crystal & space group & system & theory & result & measured \\
\hline
B1 YSe & - & +0.8% uniaxial strain along [001] & r2SCAN & cell volume per atom 24.0 Å^3/atom & unstrained YSe (Fm-3m): volume = 23.19 Å³/atom (diffraction) \\
CdZn$_5$STe$_3$Se$_2$ & Pm & - & M08-HX & calculated smallest direct gap 4.037 eV & - \\
ordered Cu$_2$HfSe$_{2.5}$S$_{0.5}$ & Pm & - & TASK & hole conductivity effective mass (directional harmonic mean) 0.436 m₀; median optical transition energy 4.497 eV & - \\
NaAl$_2$TaO$_6$ & R$\bar{3}$ & - & r2SCAN & cell volume per atom 10.9 Å^3/atom & - \\